Computed values

| formula | symmetry | case | functional | remark | result | experiment |
|---|---|---|---|---|---|---|
| orthorhombic IrScSi2 | Pnma, #62 | - | r²SCAN | - | bulk elastic modulus 149 GPa | - |
| orthorhombic K2O2 | Cmce, #64 | spin-paired calculation | r²SCAN | - | volume 18.8 Å³ per atom | K2O2 (Cmce): volume = 19.10 Å³/atom (diffraction) |
| CdZnGe2P4 | I-4 | - | the study of doping limits (r²SCAN, against HSE06's band edges) | - | n-type doping limit below the CBM 0.25 eV; p-type Fermi-level pinning energy above the valence-band maximum 0.13 eV; larger of the n-type and p-type doping limits 0.25 eV | - |
| monoclinic SnTi3O8 | P2, #3 | - | HSE | - | HSE06 Fermi surface complexity factor for electrons 1.2; HSE06 electron effective mass along the lightest direction 0.84 mₑ; maximum eigenvalue of the electron effective mass tensor at the HSE06 level 3.18 mₑ; min[E_CB2(k) − E_CB1(k)] for k near the CBM (HSE06) 0.40 eV; assured HSE06 conduction-band complexity factor 1.2; assured conduction-band density of states effective mass at the HSE06 level 1.61 mₑ | - |
| tetragonal Au2AgCu | P4/mmm, #123 | - | LDA | - | formation energy -0.06 eV per atom | - |
| SrCaMgP2 | Cmc21 | - | r²SCAN+rVV10 | - | elastic shear modulus 34 GPa; modulus of elasticity in tension 84 GPa | - |
| orthorhombic GaNbTi2 | Cmcm, #63 | (001) facet | r²SCAN | - | surface formation energy 2.18 J/m2 | - |
| monoclinic AlLi5Si2O8 | P21, #4 | - | HSE | - | calculated bandgap energy 6.57 eV | - |
| rhombohedral Zn2SiO4 | R-3, #148 | - | r²SCAN | - | D_calc 4.26 g/cm3; energy relative to the most stable decomposition products -33 meV per atom; E_coh per atom 4.97 eV per atom | density = 3.9 g/cm³ (willemite) |
| TbY2Ni | Pnma | (021) surface | r²SCAN | - | workfunction 3.22 eV | - |
| orthorhombic GeSiO4 | Cmcm, #63 | - | HSE | - | volume 10.1 Å³ per atom | - |
| monoclinic Al7ScN8 | Cm, #8 | - | r²SCAN+rVV10 | - | volume 10.8 Å³ per atom | - |
| chalcopyrite GaAgTe2 | - | - | G0W0 from r²SCAN | - | calculated G₀W₀ gap 1.41 eV | band gap = 1.32 eV |
| triclinic IrCd7Hg8Te8Se8 | P1, #1 | - | r²SCAN+rVV10 | - | D_calc 7.07 g/cm3; energy relative to the most stable decomposition products 129 meV per atom; E_coh per atom 2.31 eV per atom; DOS at EF 0.01 per eV per atom | - |
| tetragonal Cu6ZrSi2 | P4/mmm, #123 | - | r²SCAN | - | bulk elastic modulus 157 GPa | - |
| hcp Hf | P63/mmc | - | r²SCAN | - | formation energy 0.00 eV per atom | - |
| Ho2Rh3Ga5 | Ibam | - | r²SCAN | - | D_calc 9.40 g/cm3; energy relative to the most stable decomposition products -23 meV per atom; DOS at EF 0.37 per eV per atom | - |
| cubic CoCu7La8O24 | Pm-3m, #221 | - | r²SCAN+U | - | D_calc 7.30 g/cm3; energy relative to the most stable decomposition products 40 meV per atom; DOS at EF 0.04 per eV per atom | - |
| triclinic VHf15O32 | P1, #1 | (1-11) facet | r²SCAN | may be polar | surface formation energy 1.54 J/m2 | - |
| hexagonal In2SeS2 | P61, #169 | - | HSE | - | formation energy -0.66 eV per atom | - |
| orthorhombic AlCuPd3 | Cmcm, #63 | - | r²SCAN | - | net spin moment 0.00 μB/atom | - |
| trigonal SnTi2O6 | P-31m, #162 | - | r²SCANh | - | calculated Eg^dir 3.77 eV; calculated Eg^SOC 3.29 eV; D_calc 5.38 g/cm3; energy relative to the most stable decomposition products 48 meV per atom | - |
| tetragonal Nb4SrO6 | P4/mmm, #123 | interstitial Sc | r²SCAN | - | change in total cell magnetisation on addition of one scandium atom 0.00 μ_B | - |
| tetragonal Zr3HfO8 | I-42m, #121 | interstitial Mg | r²SCAN, against HSE06's band edges | - | ionization energy of the deepest defect level, measured from the nearer band edge 0.50 eV | - |
| triclinic CdAg2GeTe3Se | P1, #1 | - | a learned potential, on slabs that it relaxed and DFT didn't | - | weighted surface energy ⟨γ⟩ from the Wulff construction (slabs optimised with an ML potential, not with DFT) 0.46 J/m2; surface area share of the dominant form in the equilibrium morphology (slabs relaxed by ML potential, not DFT) 12 %; flatness of the Wulff construction from slabs optimized with a machine-learned interatomic potential and not with DFT 1.025; elongation of the equilibrium crystal shape from slabs relaxed with a machine-learned potential rather than DFT 1.05; Wulff shape sphericity (MLIP-relaxed slabs, no DFT relaxation) 0.95 | - |
| hexagonal Co3Tm2Si | P63/mmc, #194 | - | r²SCAN | - | volume 15.1 Å³ per atom | - |
| tetragonal Zn4Ir | I4/m, #87 | (231) facet | r²SCAN | - | workfunction 4.45 eV | - |
| Ag2InGaTe2Se2 | C2 | - | an optimally tuned hybrid (PBE-based, with a spin-orbit correction) | - | calculated Eg,dir − Eg,fund (OT hybrid functional) 0.00 eV | - |
| cubic Al6Mg4O12S | I-43m, #217 | - | EOM-CCSD | - | F-centre mean absorption energy ⟨E_abs⟩ (EOM-CCSD) 3.39 eV; lowest F-center absorption energy (EOM-CCSD) 3.389 eV; F-band splitting from EOM-CCSD 0.00 eV | - |
| tetragonal CdAs2 | I4122, #98 | - | r²SCAN+rVV10 | - | volume 24.9 Å³ per atom | - |
| FeZn7 | Fm-3m | elements: metals | r²SCAN | - | lowest E_f (antisite pair) 0.31 eV | - |
| Sb(N3)3 | P-1 | - | r²SCAN | - | ε_elec from r2SCAN 3.85 | - |